V2ZrO4 (Imma) by DFT-PBEsol (remark: without LO-TO splitting) -> highest optical phonon frequency at Γ 647 cm-1
Pt4Ir (I4/m) by DFT-HSE06 -> cell volume per atom 14.9 A^3/atom
BiK2OF5 (I4mm) by SevenNet-0 (machine-learned potential) -> lowest zone-centre optic mode frequency (negative when imaginary) -47.71 cm-1
In2MoZr3C2 (P3m1) by DFT (LDA) -> average DOS within approximately ±0.2 eV of the Fermi level 0.384 states/eV per atom
Zr2Fe2Al (Immm), -3% uniaxial strain along [100] by DFT-PBEsol -> computed energy gap 0.00 eV
magnesium aluminium oxide spinel by DFT-r2SCAN -> cell volume per atom 9.4 A^3/atom [observed: volume = 9.45 Å³/atom (diffraction)]
SrZrP2O8 (C2/m) by DFT-r2SCAN -> cell volume per atom 14.0 A^3/atom
NaAgTe (P63/mmc) by SevenNet-l3i5 (machine-learned potential) -> C44 7.50 GPa, Hill-averaged Poisson ratio 0.343, polycrystalline longitudinal sound velocity 2.875 km s⁻¹, S-wave velocity of the polycrystalline material 1.407 km s⁻¹, Debye temperature (elastic) 156.7 K
Cd4SSeTe2 (R3m) by B3LYP+SOC -> computed energy gap 0.82 eV
RbAlGeBr6 (P312) by DFT-PBEsol -> isotropic shear modulus μ (Hill approximation) 5.09 GPa, Hill Young's modulus E_H 13.65 GPa, C11 27.69 GPa, C12 16.60 GPa, C13 9.71 GPa
Au2Al2SeS3 (P1) by DFT-PBEsol (remark: doubtful) -> average electronic part of the relative permittivity 9.474, directionally averaged long-wavelength refractive index 3.078
AuZn (P-3m1), (3+3) SL by DFT-PBEsol -> ρ(300 K) 7.9 micro-ohm cm [observed: AuZn (Pm-3m): resistivity = 7.9 μΩ cm (298 K)]